Experiment gives GaPO4 (P3121) a band gap of 7.1 eV.
Task: estimate the HSE06 result for ideal beta-cristobalite GaPO4.
Answer: calculated VBM–CBM gap 6.4 eV

Task: estimate the r2SCAN result for TiWRu6 in No. 123 (remark: doubtful: it includes the strain energy of another functional's geometry).
Answer: ΔH_f -0.1 eV per atom